DFT results

Within PBEsol, ZnCdSi2O6 [R3, no. 146] (remark: without LO-TO splitting) is found to have a highest zone-center phonon frequency of 767 cm-1.

Within rev-vdW-DF2, MoSeTe [P-6m2, no. 187] (biaxial ε∥ = +1.2%, (0001) plane) is found to have a strain normal to the (0001) plane of -0.606 %.

Within PBE, PtSTe [P-6m2, no. 187] (remark: doubtful: it includes the strain energy of another functional's geometry) is found to have a formation energy of 0.14 eV/atom.

Within rVV10, ZrSe2 [Pca2_1, no. 29] is found to have a volume of 24.0 Å³/atom.

Within HSE06@PBE, AsGaAl2N4 [Pm, no. 6] is found to have a calculated band gap of 0.97 eV.

Sn [Fm-3m] was studied in PBEsol (remark: doubtful: the k-mesh, or the interpolation on it, may be too coarse), where its volume equals 26.3 Å³/atom. Experimentally, Sn (I41/amd) has a volume of 27.06 Å³/atom (298 K, diffraction).

Within SevenNet-0 (machine-learned potential), Cu2MoTi [P4mm, no. 99] (remark: doubtful: it relaxed to a cell whose proportions differ from the given one's by over 8%; without LO-TO splitting) is found to have a highest zone-center phonon frequency of 235 cm-1.

MoW2NbS8 [P3m1, no. 156] (at 4 GPa) was studied in LDA, where its calculated band gap equals 0.00 eV.

In4PAs3 [P-43m] was studied in r2SCAN, where its lowest optical phonon at the zone centre (negative if imaginary) equals 55.74 cm⁻¹.

Within PBEsol, Mn2BaAs2 [I4/mmm, no. 139] (biaxial ε∥ = +1%, (001) plane) is found to have a lattice constant a of 4.050 Å, a lattice constant c of 12.90 Å, a density of 6.233 g/cm³, a mean distance to the nearest neighbour of 2.645 Å, a shortest distance from Mn to its first shell of neighbours of 2.457 Å and a longest distance from Mn to its first shell of neighbours of 2.457 Å. In the lab, unstrained Mn2BaAs2 (tetragonal ThCr2Si2-type, I4/mmm) shows a = 4.169, c = 13.473 Å (single crystal, 293 K, single-crystal x-ray diffraction).

Within PBEsol, Pt2CoSi6 [I4/mmm, no. 139] is found to have a density of 7.768 g/cm³, a mean distance to the nearest neighbour of 2.395 Å, a lattice constant a of 3.883 Å, a lattice constant c of 17.51 Å and a mean distance from the Pt site to its 8 nearest neighbours of 2.482 Å.

Within PBE, TiZr3O8 [I-42m, no. 121] (biaxial ε∥ = +2%, (001) plane) is found to have a strain normal to the (001) plane of -1.225 %.

Within PBEsol, Bi4ZnMgO12 [Pm, no. 6] (biaxial ε∥ = -1.6%, (001) plane) (remark: doubtful: the gap is so narrow that the bands may be crossed or inverted) is found to have a calculated band gap of 0.10 eV.

In2PAs [Pm, no. 6] was studied in r2SCAN, where its lowest optical phonon at the zone centre (negative if imaginary) equals 42.94 cm⁻¹.

A free-standing 2D crystal of CoCl2 (uniaxial strain of +0.75% parallel to the shortest primitive vector) was studied in HSE03, where its electron affinity equals 4.08 eV.

Within PBEsol, SnMn2BaO6 [P4/mmm, no. 123] is found to have a density of 6.784 g/cm³, a mean distance to the nearest neighbour of 2.060 Å, a lattice constant a of 3.850 Å, a lattice constant c of 7.628 Å and a mean distance from the Mn site to its 6 nearest neighbours of 1.921 Å.

Within r2SCAN, Ga2InP2As [P3m1, no. 156] (at 2 GPa) is found to have a calculated band gap of 0.79 eV.

Within r2SCAN, SnSi3C2Ge2 [Pm, no. 6] (at 15 GPa) is found to have a lattice constant a of 4.735 Å, a lattice constant b of 3.015 Å, a lattice constant c of 7.850 Å, a density of 5.516 g/cm³, a mean distance to the nearest neighbour of 2.016 Å and a shortest distance from C to its first shell of neighbours of 1.815 Å.

rutile GeO2 (under +4.5% shear between [110] and [001]) was studied in rigid-ion Morse (force field), where its energy relative to the unstrained cell equals 10.08 meV/atom and its shear stress equals 7.651 GPa.

InBSb2 [P-4m2, no. 115] (biaxial ε∥ = -2%, (001) plane) was studied in r2SCAN, where its density of states within about 0.2 eV of the Fermi level equals 0.088 states/eV per atom, its energy relative to the unstrained cell equals 6.799 meV/atom and its mean in-plane stress, positive in tension equals -2.122 GPa.

Within PBE, In2SbBi [P2_1/m, no. 11] (biaxial ε∥ = +2.4%, (001) plane) is found to have a volume of 31.8 Å³/atom.

Within PBEsol, wurtzite SiGe [P6_3mc, no. 186] (uniaxial strain ∥ [11-20]: +1.2%) is found to have a lattice constant a of 3.916 Å, a lattice constant c of 6.454 Å, a density of 3.874 g/cm³, a mean distance to the nearest neighbour of 2.402 Å, a shortest distance from Si to its first shell of neighbours of 2.402 Å and a longest distance from Si to its first shell of neighbours of 2.419 Å.

Ni4CoSi10 [I4/mmm, no. 139] (biaxial ε∥ = -0.5%, (001) plane) was studied in MACE-MPA-0 (machine-learned potential), where its volume equals 13.3 Å³/atom.

La2CrO6 [I-42m] was studied in PBEsol, where its volume equals 15.4 Å³/atom. In the lab, La2CrO6 (C2/c) shows a volume of 14.26 Å³/atom (diffraction).

Within MACE-MPA-0 (machine-learned potential), MnB2VO6 [R-3, no. 148] is found to have a bulk modulus of 135 GPa.

Within PBE, PdNi7 [Pmmm] (+1.5% biaxial strain in the (001) plane) is found to have a density of states within about 0.2 eV of the Fermi level of 1.710 states/eV per atom, a spin polarisation near the Fermi level of -80.07 %, a largest spin moment on one atom of 0.684 μB, an energy relative to the unstrained cell of 4.856 meV/atom and a mean in-plane stress, positive in tension of 4.714 GPa.

K2Hg3Ge2S8 [C2] (-1.5% uniaxial strain along [100]) was studied in PBEsol, where its lattice constant a equals 9.472 Å, its lattice constant b equals 8.450 Å, its lattice constant c equals 9.686 Å, its density equals 4.648 g/cm³, its mean distance to the nearest neighbour equals 2.383 Å and its shortest distance from S to its first shell of neighbours equals 2.185 Å. In experiments on K2Hg3Ge2S8 (C2), a = 9.595, b = 8.361, c = 9.664 Å (single crystal, 293 K, single-crystal X-ray diffraction, on the paper's own axes). In experiments on unstrained K2Hg3Ge2S8 (α, orthorhombic, Aea2), the density is 4.674 g/cm³ (from X-ray cell).

AgLi3 [Fm-3m, no. 225] (biaxial ε∥ = +2.4%, (001) plane) was studied in LDA, where its density of states within about 0.2 eV of the Fermi level equals 0.370 states/eV per atom and its mean Fermi velocity equals 7.575 10⁵ m/s.

Within LDA, RbF [Fm-3m, no. 225] (uniaxial strain ∥ [110]: -1%) is found to have a volume of 20.4 Å³/atom. Experimentally, unstrained RbF (Fm-3m) has a volume of 22.43 Å³/atom (diffraction).

ReTiB [Fmmm, no. 69] was studied in MACE-MPA-0 (machine-learned potential), where its lowest optical phonon at the zone centre (negative if imaginary) equals -275.6 cm⁻¹.

Within rigid-ion Morse (force field), tetragonal perovskite TiBaO3 (biaxial ε∥ = +0.5%, (100) plane) (remark: doubtful) is found to have a volume of 12.9 Å³/atom. Experimentally, unstrained TiBaO3 (P4mm) has a volume of 12.86 Å³/atom (diffraction).

Zn5CdS3Se3 [Cm, no. 8] (biaxial ε∥ = +1.5%, (100) plane) was studied in LDA, where its lattice constant a equals 19.15 Å, its lattice constant b equals 3.939 Å, its lattice constant c equals 6.857 Å, its density equals 4.995 g/cm³, its mean distance to the nearest neighbour equals 2.366 Å and its shortest distance from Se to its first shell of neighbours equals 2.391 Å.